We ran PBEsol on Mg3STe2 (Imm2) and found that its atomic volume is 29 A^3/atom.
When Fe3CoPt2Ni2 (Pmmm) (+0.75% uniaxial strain along [100]) is calculated with EAM (force field), the atomic volume is 12 A^3/atom.
When NaAg2AlF6 (Fm-3m) (pressure: 6 GPa) is calculated with PET-OMat-S (machine-learned potential), the atomic volume is 12 A^3/atom.
We ran PET-OMat-S (machine-learned potential) on ordered MgS0.125Se0.875 (P3m1) and found that its atomic volume is 26 A^3/atom.
Experiment gives TaCo2 (Fd-3m) a volume of 12.59 Å³/atom (diffraction). We ran PBEsol on TaCo2 (I4/mmm) and found that its atomic volume is 13 A^3/atom.
When Sb2InSn (P4/mmm) is calculated with HISS, the atomic volume is 28 A^3/atom.
We ran MEAM (force field) on L12 PtNi3 (Pm-3m) (-1.5% uniaxial strain along [110]) and found that its atomic volume is 12 A^3/atom.
Experimentally, In3S4 (Fd-3m) has a volume of 22.02 Å³/atom (diffraction). When In3S4 (C2/m) is calculated with PBEsol, the atomic volume is 23 A^3/atom.
We ran PBEsol on ordered Hf0.5Ti2.5Sn2 (P4/m) (-0.75% (001) biaxial strain) and found that its atomic volume is 19 A^3/atom.
In the lab, AgGaO2 (Pna21) shows a volume of 13.59 Å³/atom (293 K, diffraction). When α-AgGaO2 (R-3m) is calculated with SevenNet-0 (machine-learned potential), the atomic volume is 13 A^3/atom.
When Ga3Al2P4As (R3m) (+1.5% (0001) biaxial strain) is calculated with PBEsol, the atomic volume is 21 A^3/atom.
We ran r²SCAN on CaAu4Bi4 (I4/m) and found that its atomic volume is 27 A^3/atom.
When V3Co2Pt (P4/mmm) is calculated with r²SCAN, the atomic volume is 12 A^3/atom.
We ran SevenNet-l3i5 (machine-learned potential) on ScTi2Mn3 (P4/mmm) and found that its atomic volume is 14 A^3/atom.
When γ-TiAl (uniaxially strained by +1.5% along [110]) is calculated with r2SCAN+rVV10, the atomic volume is 16 A^3/atom.
Measurements on Cs2LiInCl6 (R-3m) find a volume of 28.02 Å³/atom (diffraction). We ran vdW-DF-cx on Cs2LiInCl6 (Fm-3m) and found that its atomic volume is 27 A^3/atom.
When FePt3Cu2 (P4/mmm) is calculated with HSE12s, the atomic volume is 14 A^3/atom.
We ran r²SCAN on Ti6IrCo (I4/mmm) and found that its atomic volume is 16 A^3/atom.
When Hf2Mo3 (R-3m) is calculated with HSE03, the atomic volume is 18 A^3/atom.
We ran AM05 on SrPtBr6 (R-3) and found that its atomic volume is 30 A^3/atom.
We ran BEEF-vdW on ZrAgZn (P-62m) and found that its atomic volume is 19 A^3/atom.
In experiments on GdAg2In (Fm-3m), the volume is 21.12 Å³/atom (diffraction). We ran PBEsol on GdAg2In (Fm-3m) and found that its atomic volume is 21 A^3/atom.
We ran HSE06 on Y2NiZnO6 (R-3) and found that its atomic volume is 11 A^3/atom.
When IrSi2 (Fm-3m) is calculated with PBEsol, the atomic volume is 15 A^3/atom.
When GeSc2S2Te2 (Imm2) is calculated with r²SCAN, the atomic volume is 25 A^3/atom.
We ran WC on WCo2Zn (P4/mmm) and found that its atomic volume is 12 A^3/atom.
When BiMoN3 (Ama2) (uniaxially strained by -1% along [100]) is calculated with HSE06, the atomic volume is 15 A^3/atom.
When MoW2Se3Te3 (P3m1) is calculated with LDA, the atomic volume is 22 A^3/atom.
When ZnZrO3 (I4/mcm) is calculated with PBEsol, the atomic volume is 12 A^3/atom.
When Ti3Br2Cl4 (P3m1) is calculated with BEEF-vdW, the atomic volume is 22 A^3/atom.
We ran r²SCAN on CaCu5As4 (P-3m1) and found that its atomic volume is 17 A^3/atom.
We ran PBEsol on In3Ga4AlP8 (Pm) and found that its atomic volume is 22 A^3/atom.